DFT results

MoNbN₂ [P-3m1], pressurized to 10 GPa
functional: DFT (r2SCAN)
volume: 10.1 Å³ per atom

ordered AlP₀.₂As₀.₈ [R3m]
functional: GFN1-xTB (tight binding)
incompressibility: 68 GPa

VGaS₄ [Cmmm]
functional: DFT (r2SCAN)
remark: doubtful: it includes the strain energy of another functional's geometry
formation energy from the elements: -0.58 eV atom⁻¹

niobium(IV) telluride, nanosheet, +2.4% in-plane biaxial strain
functional: DFT (PBE)
WF: 5.13 eV

Ag₂Li₇N₃ [R-3m]
functional: GW (G0W0 from PBE)
computed energy band gap: 0.90 eV

ordered Si₀.₅Ge₀.₅ [R-3m]
functional: DFT (PBE)
c33: 161.7 GPa
c44: 49.90 GPa
Poisson's ratio from the Hill-averaged bulk and shear moduli: 0.199
HV (empirical estimate): 8.398 GPa
longitudinal acoustic velocity (polycrystalline average): 6.229 km/s
polycrystalline transverse sound velocity: 3.820 km/s

marcasite-type ruthenium ditelluride [Pnnm], +1.2% uniaxial deformation along [100]
functional: TPSS
volume: 23.3 Å³ per atom
observed: unstrained RuTe2 (Pnnm): volume 22.66 Å³/atom (diffraction)

CrTiCN [R3m]
functional: DFT (LDA)
remark: not the ground state
magnetic moment: 0.13 μB per atom

Sb₃Al₃P₅As [Pmm2], cell parameters taken from Ga₃Al₃P₅As
functional: WC
mean density of states in a window of roughly ±0.4 eV centred on EF: 0.311 states/eV per atom

sodium lanthanum titanate [I-42m], pressurized to 4 GPa
functional: DFT (PBEsol)
unit-cell parameter a: 5.363 Å
lattice constant c: 7.755 Å
crystal density: 5.266 g/cm³
⟨dNN⟩: 2.040 Å

ordered ZrS₀.₄Se₁.₆ [P-3m1]
functional: optB88-vdW
volume: 25.5 Å³ per atom

NiCo₃Si₄ [R3], pressurized to 3 GPa
functional: DFT (PBE)
computed energy band gap: 0.00 eV

ZnPdSrGe₂ [I-4m2], +3% uniaxial deformation along [100]
functional: SCAN
mean density of states in a window of roughly ±0.2 eV centred on EF: 0.333 states/eV per atom

ReZnN₂ [P6₃/mmc]
functional: DFT (r2SCAN)
⟨dNN⟩: 2.162 Å
unit-cell parameter a: 2.814 Å

BiSbAs2O10 [P-1]
functional: HSE06@PBE
computed minimum direct band gap: 2.425 eV

ordered Cd₀.₈Zn₀.₂Te [Imm2]
functional: MACE-MPA-0 (machine-learned potential)
volume: 35.3 Å³ per atom